Crystal  Space group  Case  Theory  Remark  Result  experiment
intermetallic RhSn2  Fm-3m  -  PET-OMat-S (machine-learned potential)  -  polycrystalline shear modulus in the Voigt-Reuss-Hill approximation 17.06 GPa; Young's modulus (Voigt–Reuss–Hill average) 48.42 GPa; elastic stiffness constant C11 124.3 GPa; elastic stiffness constant C12 87.22 GPa; elastic stiffness constant C44 16.15 GPa; VRH Poisson's ratio 0.419  -
ordered Cd0.5Hg0.25Zn0.25S  Cm  -  r²SCAN  -  cell volume per atom 24 Å3/atom  -
In2MgSe2Te2  C2  (001) plane strained biaxially by -3.6%  HSE  -  cell parameter a 8.266 Å; cell length b 11.59 Å; cell length c 6.129 Å; ρ 5.071 g/cm^3; nearest-neighbor distance averaged over all atoms 2.628 Å; minimum first-shell distance around Se 2.563 Å  -
C10H8N2  P2_1/c  +1% [001] uniaxial strain  r2SCAN+D3(BJ)  -  cell volume per atom 10 Å3/atom  unstrained C10H8N2 (P21/c): volume = 10.67 Å³/atom (100 K, diffraction)
H2Zn2O3  P-3m1  -  QSGW  -  computed minimum vertical band gap 4.985 eV  -
Ge13C3  R3m  -  r²SCAN  -  cell volume per atom 19 Å3/atom  -
intermetallic YCo2In  P6_3/mmc  -  r²SCAN  -  formation energy from the elements -0.1 eV/atom  -
magnesium copper iodide (MgCu2I4)  I-42m  -  GGA-PBEsol  -  conduction-band effective mass 0.21 mₑ  -
ZrAg3  Pm-3m  -  r²SCAN  -  ρ 9.056 g/cm^3; nearest-neighbor distance averaged over all atoms 2.996 Å; cell parameter a 4.237 Å; mean Zr-site bond distance (CN = 12) 2.996 Å  -
CaIn2As  P4/mmm  -  WC  -  density of electronic states g(E) within roughly 0.2 eV on either side of the Fermi level 0.390 states/eV per atom; average Fermi velocity 7.942 10⁵ m/s  -
intermetallic Sc5Co4Pb  P4/mmm  -  r²SCAN  doubtful  formation energy from the elements -0.3 eV/atom  -
VSc2AsO8  I-4  uniaxially strained by +2% along [001], zero transverse strain  LDA  -  conduction-band effective mass 3.08 mₑ  -
indium fluoride (InF3)  R-3c  (0001) plane strained biaxially by -3%  GGA-PBEsol  doubtful  hole effective mass mh* harmonically averaged over directions 3.068 mₑ  -
CoRu8  I4/mmm  -  r²SCAN  -  compression modulus 326 GPa  -
indium tantalum oxide (InTaO4)  Cmcm  (001) plane strained biaxially by -2.4%  HSE06+BSE  -  BSE refractive index at 589 nm 1.972  -
ScTa5  C2/m  -  r²SCAN  -  Debye temperature derived from elastic moduli 254.8 K  -
C10H8P3O6V  C2  -  RS-DDH  -  computed minimum vertical band gap 1.432 eV  -
Ta3NbW2Cu2  Pmm2  -  MACE-MPA-0 (machine-learned potential)  -  compression modulus 210 GPa  -
MnCoNi2  Pmmm  -0.75% biaxial strain in the (001) plane  GGA-PBEsol  -  density of electronic states g(E) within roughly 0.4 eV on either side of the Fermi level 1.278 states/eV per atom; maximum spin magnetic moment on a single atom 2.804 μB; strain energy 1.655 meV atom⁻¹; average of the two in-plane principal stresses (tension taken as positive) -3.287 GPa  -
cubic TaBiBa2O6  -  5 GPa  HSE  -  computed minimum vertical band gap 3.593 eV; hole effective mass mh* harmonically averaged over directions 0.342 mₑ  TaBiBa2O6 (R-3): band gap = 3.2 eV (film, 40 nm, optical absorption)
ordered Mg0.5Zn0.5Sc2Se4  F-43m  (001) plane strained biaxially by +0.5%  r²SCAN  -  cell volume per atom 24 Å3/atom  -
MgCdSn4O6  Pm  -2% biaxial strain in the (001) plane  r2SCAN+D3(BJ)  -  d_max from Mg to its first coordination shell 2.011 Å; out-of-plane strain normal to (001) 2.783 %  -
scandium gallium oxide (ScGaO3)  C2/c  -  HSE  -  cell volume per atom 12 Å3/atom  -
intermetallic Zr4RuGa  P4/mcc  -  r²SCAN  -  cell volume per atom 20 Å3/atom  -